Calculated properties

Q: What does HSE12s give for monoclinic CuS₂Y in C2/m (remark: without LO-TO splitting)?
A: The top optical phonon is 329 cm-1.

Task: estimate the PBEsol result for 36H-CSi in P3m1 (+0.5% biaxial strain in the (0001) plane) (remark: without LO-TO splitting).
Answer: top optical phonon 944 cm-1
Measurements on unstrained CSi (3-layer polytype, F-43m) find a highest zone-centre phonon of 795 cm⁻¹ (Raman).